DFT results

formula; symmetry; case; observed; theory; remark; result
cubic La₂O₃; -; under biaxial strain of +0.8% in the (111) plane; unstrained La2O3 (P-3m1): highest zone-centre phonon 408 cm⁻¹ (single crystal, Raman spectroscopy); r2SCAN meta-GGA; without LO-TO splitting; top zone-centre optical mode 511 cm-1
MnNaO₂; P-1; under biaxial strain of -1.2% in the (001) plane; unstrained MnNaO2 (P-1): ordered moment 2.92 μB (for Mn, neutron powder diffraction); DFT-LDA; -; maximum atom-resolved spin moment 3.709 μ_B
SnCdPCl; P3m1; -; -; PET-OMat-S (machine-learned potential); doubtful: it includes the strain energy of another functional's geometry; formation energy -0.20 eV/atom
ScB₃N₄; Imm2; under 3 GPa pressure; -; rev-vdW-DF2; -; calculated bandgap 0.00 eV
ordered W₀.₅Mo₀.₅S₂; -; two-dimensional structure, uniaxially strained in-plane by +1.5%, normal to a shortest lattice vector; -; DFT (PBE); -; electron affinity 4.07 eV
ZrMnO₃; R-3; constrained to the MnTiO₃ lattice; -; DFT (PBEsol); -; maximum atom-resolved spin moment 4.115 μ_B
cubic Ti₂C; -; -; -; DFT (PBEsol); -; mean density of states in a window of roughly ±0.4 eV centred on E_F 0.539 states/eV per atom
CrZrN₂; P4/mmm; -; -; DFT-LDA; -; net spin moment 0.71 μB/atom
Ba2VRuO6; P4/mmm; +3.6% shear strain between [100] and [001]; -; DFT-LDA; doubtful; net spin moment 0.09 μB/atom
MoZrTi₂C₄; C2/m; under biaxial strain of +0.75% in the (001) plane; -; r2SCAN meta-GGA; -; "maximum first-shell C–neighbour separation r_max 2.283 Å; lattice strain Δd/d_0 of the (001) planes -0.387 %"
SrGeCl4; P4/nmm; on the lattice of BaGeCl4; -; HSE06@PBE; -; calculated lowest direct band-gap energy E_dir 4.125 eV
Pb₅C₄Ge; R3m; -; -; PW91; -; mean density of states in a window of roughly ±0.2 eV centred on E_F 0.196 states/eV per atom
ω-Zr; P6/mmm; -; Poisson's ratio 0.311 (ultrasonic velocities), longitudinal speed of sound 4.996 km/s (polycrystal, ultrasonic interferometry at about 7-11 GPa), transverse speed of sound 2.616 km/s (polycrystal, ultrasonic interferometry at about 7-11 GPa); DFT-LDA; -; "C13 56.04 GPa; C33 209.9 GPa; C44 29.18 GPa; Poisson's ratio from the Hill-averaged bulk and shear moduli 0.323; longitudinal wave speed c_L in a polycrystal 4.863 km s⁻¹; S-wave velocity of the polycrystalline material 2.488 km s⁻¹"
α-Bi₂Se₃; -; -; -; PET-OMat-S+D3(BJ) (machine-learned potential); -; lowest optical-branch frequency at the BZ center (negative for an imaginary mode) 41.26 cm-1
Co₃YB₂; P6/mmm; under biaxial strain of +3% in the (0001) plane; -; DFT (PBE); -; "mean density of states in a window of roughly ±0.2 eV centred on E_F 0.575 states/eV per atom; strain-induced change in total energy 18.04 meV per atom; avg. in-plane stress (+ = tension) 8.454 GPa"
ScInGa2O6; P-3m1; +2% biaxial strain in the (0001) plane; -; GW (G₀W₀@PBEsol); -; calculated bandgap 3.41 eV
ordered Sc₀.₂₅In₀.₇₅N; Pm-3m; -; -; PET-OMAD-S (machine-learned potential); -; K_0 183 GPa
MgGeO₃; P4mm; under 1.5 GPa pressure; MgGeO3 (Pbca) at ambient pressure: optical gap 5.68 eV (polycrystal, 295 K, diffuse reflectance); PBE0@PBE; -; calculated lowest direct band-gap energy E_dir 4.902 eV
Cd₃SSeTe; Imm2; -; -; PET-OMAD-S (machine-learned potential); -; "Hill shear modulus 14.87 GPa; E_Hill 40.55 GPa; Poisson's ratio from the Hill-averaged bulk and shear moduli 0.363; longitudinal wave speed c_L in a polycrystal 3.542 km s⁻¹; S-wave velocity of the polycrystalline material 1.640 km s⁻¹; Debye temperature derived from elastic moduli 179.4 K"
MnZn3; Pm-3m; -; -; MACE-MPA-0 (machine-learned potential); not the ground state; lowest optical-branch frequency at the BZ center (negative for an imaginary mode) 126.4 cm-1
MoTi₄CN₄; Imm2; -; -; DFT (PBE); -; mean atomic volume 9.8 Å3/atom
ordered In₀.₅Ga₀.₅Se₀.₂₅Te₀.₇₅; Fmm2; under 6 GPa pressure; -; DFT (PBE); -; "lattice constant a 6.580 Å; lattice constant b 11.04 Å; c 11.08 Å; mass density 6.852 g cm⁻³; average distance from each atom to its closest neighbor 2.742 Å; shortest Ga nearest-neighbour distance 2.461 Å"
fcc Cu; -; -; volume 11.50 Å³/atom (diffraction); DFT (PBEsol); -; mean atomic volume 11.4 Å3/atom
SrCsCl₃; Cm; -; -; DFT-LDA; -; mean atomic volume 33.3 Å3/atom